Computed values

formula, space group, theory, result, experimental value
Ga2AlPAs2, P3m1, r²SCAN+D3(BJ)-ATM, elastic stiffness constant C13 37.76 GPa; elastic stiffness constant C33 165.9 GPa; elastic stiffness constant C44 43.94 GPa, -
PtSn3S8, "R-3m, No. 166", PBE, elastic stiffness constant C13 19.45 GPa; elastic stiffness constant C33 97.40 GPa; elastic stiffness constant C44 25.18 GPa, -
ZnSiN2, P3m1, PBE, elastic stiffness constant C13 78.05 GPa; elastic stiffness constant C33 369.2 GPa; elastic stiffness constant C44 72.43 GPa; Voigt-Reuss-Hill Poisson ratio ν_VRH 0.269; longitudinal wave velocity of the polycrystalline aggregate 7.867 km s⁻¹; shear sound speed (polycrystalline) 4.424 km s⁻¹, -
hcp Mg, -, revPBE, elastic stiffness constant C13 21.89 GPa; elastic stiffness constant C33 69.54 GPa; elastic stiffness constant C44 21.22 GPa; Voigt-Reuss-Hill Poisson ratio ν_VRH 0.265; longitudinal wave velocity of the polycrystalline aggregate 6.039 km s⁻¹; shear sound speed (polycrystalline) 3.413 km s⁻¹, "C13 21.6 GPa (hexagonal, single crystal), C33 61.5 GPa (single crystal), C44 16.4 GPa (hcp, single crystal, 300 K), Poisson's ratio 0.29 (polycrystal, 295 K), longitudinal speed of sound 5.74 km/s (ultrasonic), transverse speed of sound 3090 m/s"
Ga5ScN6, P3m1, PBE, elastic stiffness constant C13 87.99 GPa; elastic stiffness constant C33 312.5 GPa; elastic stiffness constant C44 57.29 GPa; Voigt-Reuss-Hill Poisson ratio ν_VRH 0.289; longitudinal wave velocity of the polycrystalline aggregate 7.057 km s⁻¹; shear sound speed (polycrystalline) 3.843 km s⁻¹, -
BaSi2, "P6/mmm, No. 191", PBEsol, elastic stiffness constant C13 32.98 GPa; elastic stiffness constant C33 98.89 GPa; elastic stiffness constant C44 49.55 GPa; Voigt-Reuss-Hill Poisson ratio ν_VRH 0.279; longitudinal wave velocity of the polycrystalline aggregate 4.652 km s⁻¹; shear sound speed (polycrystalline) 2.574 km s⁻¹, BaSi2 (Pnma): longitudinal speed of sound 4.1 km/s (measured sound velocity)
SnSi5C6, "P3m1, No. 156", PBE, "elastic stiffness constant C13 53.46 GPa; elastic stiffness constant C33 485.9 GPa; elastic stiffness constant C44 128.1 GPa; Voigt-Reuss-Hill Poisson ratio ν_VRH 0.181; theoretical Vickers hardness (H_v, empirical model) 23.44 GPa; longitudinal wave velocity of the polycrystalline aggregate 9.964 km s⁻¹", -
TiSi3C4, "P-4m2, No. 115", PBEsol, elastic stiffness constant C13 138.3 GPa; elastic stiffness constant C33 342.9 GPa; elastic stiffness constant C44 74.87 GPa; Voigt-Reuss-Hill Poisson ratio ν_VRH 0.299; longitudinal wave velocity of the polycrystalline aggregate 9.854 km s⁻¹; shear sound speed (polycrystalline) 5.272 km s⁻¹, -
KSnP, P63mc, PBEsol, elastic stiffness constant C13 15.86 GPa; elastic stiffness constant C33 47.46 GPa; elastic stiffness constant C44 17.04 GPa; Voigt-Reuss-Hill Poisson ratio ν_VRH 0.237; longitudinal wave velocity of the polycrystalline aggregate 4.004 km s⁻¹; shear sound speed (polycrystalline) 2.352 km s⁻¹, -
In3Al2P5, R3m, PBE, "elastic stiffness constant C13 36.01 GPa; elastic stiffness constant C33 133.7 GPa; elastic stiffness constant C44 31.84 GPa; Voigt-Reuss-Hill Poisson ratio ν_VRH 0.272; theoretical Vickers hardness (H_v, empirical model) 5.481 GPa; longitudinal wave velocity of the polycrystalline aggregate 5.516 km s⁻¹", -
ordered AlAs0.5Sb0.5, "R3m, No. 160", PBE, elastic stiffness constant C13 28.70 GPa; elastic stiffness constant C33 115.0 GPa; elastic stiffness constant C44 29.36 GPa, -
MoWCSi, "P3m1, No. 156", PBEsol, elastic stiffness constant C13 195.8 GPa; elastic stiffness constant C33 568.8 GPa; elastic stiffness constant C44 225.3 GPa; Voigt-Reuss-Hill Poisson ratio ν_VRH 0.252; longitudinal wave velocity of the polycrystalline aggregate 6.925 km s⁻¹; shear sound speed (polycrystalline) 3.990 km s⁻¹, -